Task: estimate the GW (G0W0@r2SCAN) result for the (10-10) surface of Na3Ba3PBi2 (space group P-62m) (7.2 Å film).
Answer: calculated direct gap Eg,dir 1.023 eV

Q: What does r2SCAN give for a neutral cobalt-on-yttrium antisite defect (CoY) (17-fold site) in Al₉Co₂Y₃ (space group C2/m, no. 12) (28 atoms per supercell)?
A: The average outward breathing displacement of the defect's nearest neighbours is -0.065 angstrom and the maximum displacement of a host atom from its unrelaxed position is 1.447 angstrom.

Task: estimate the r2SCAN result for a (100)-oriented surface of PdSb₂Zr (space group P4/nmm, no. 129) (slab thickness = 4.2 Å).
Answer: average nearest-neighbor distance 2.741 angstrom, film thickness (nucleus to nucleus) 3.417 angstrom and min. internuclear distance 2.626 angstrom

Task: estimate the PBEsol result for CdZn3Se4 (space group Cm).
Answer: calculated max. energy gap near EF 0.945 eV and calculated electronic gap between occupied and empty levels 0.945 eV
Experimentally, CdZn3Se4 (alloy, F-43m) has a band gap of 2.46 eV (film, 15 K, photoluminescence).

Task: estimate the PBEsol result for AlNbO4 (space group P2/c).
Answer: calculated direct gap Eg,dir 3.427 eV

Task: estimate the r2SCAN result for a (110)-oriented surface of Hf₃Rh₂Ta (space group P4/mmm, no. 123) (slab thickness = 4.6 Å).
Answer: calculated VBM–CBM gap 0.0 eV

Task: estimate the r2SCAN result for the (100) surface of ScPd4Au (space group Cmmm) (8.0 Å film).
Answer: average nearest-neighbor distance 2.740 angstrom, film thickness (nucleus to nucleus) 6.225 angstrom and min. internuclear distance 2.676 angstrom

Task: estimate the HSE06 result for a neutral antimony-site vacancy (VSb) (site 1 of 2) in La₈Sb₅Te (space group I4̄, no. 82) (supercell size: 28 atoms, reference: pure elements) (remark: doubtful: it includes the strain energy of another functional's geometry).
Answer: formation energy E_f 4.0 eV